crystal & space group & case & functional & volume [Å³ per atom] & experiment \\
\hline
C₁₂H₁₆Cl₂AuN₄O₂ & P-1, #2 & - & r²SCAN+D4 & 10.1 & - \\
Se$_7$Sr$_3$V$_2$ & I4/mmm, No. 139 & - & PET-OMat-S (machine-learned potential) & 25.8 & - \\
HfO$_4$Sn & P$\bar{4}$m2, No. 115 & at p = 9 GPa & PET-MAD-S 1.6 (machine-learned potential) & 10.8 & - \\
As$_3$Ga$_2$In$_4$Sb$_3$ & P$\bar{4}$m2, No. 115 & - & PBEsol & 29.4 & - \\
rosiaite (O$_6$PbSb$_2$) & - & -0.75% strain applied along the [1$\bar{1}$00] axis & SevenNet-l3i5 (machine-learned potential) & 15.3 & unstrained O6PbSb2 (P-31m): volume 14.54 Å³/atom (diffraction) \\
Ga3BN3Sb & Cm & at 9 GPa & r2SCAN & 13.0 & - \\
Al$_2$CoCu$_2$Nb & Pmma, No. 51 & -1% strain applied along the [010] axis & r2SCAN & 13.0 & - \\
Ti3NiRh2 & P4/mmm & - & PBEsol & 14.0 & - \\
Ge$_3$Sc$_2$Se$_3$Te$_3$ & R3m, No. 160 & - & r²SCAN+rVV10 & 26.3 & - \\
InMg$_3$Pb$_2$Pd$_2$Ru & Amm2, No. 38 & - & HSE06 & 19.3 & - \\
C$_2$H$_2$N$_2$S & Pnma, No. 62 & at p = 2 GPa & rVV10 & 12.2 & - \\
ordered GeS$_{0.25}$Se$_{0.75}$ & Pm, No. 6 & +2% strain applied along the [010] axis & rev-vdW-DF2 & 23.0 & - \\
PScTe & P4/nmm, No. 129 & - & r²SCAN+SOC & 23.1 & - \\
Ba$_4$O$_{12}$RuSn$_2$Ti & R$\bar{3}$m, No. 166 & - & PBEsol & 14.1 & - \\
Cr$_2$FeO$_8$Sr & P$\bar{3}$m1, No. 164 & +2% strain applied along the [11$\bar{2}$0] axis & PET-OMat-S (machine-learned potential) & 15.3 & - \\
C6H8O2 & C2/c & at 8 GPa & rVV10 & 6.8 & C6H8O2 (C2/c) at ambient pressure: volume 9.31 Å³/atom (150 K, diffraction) \\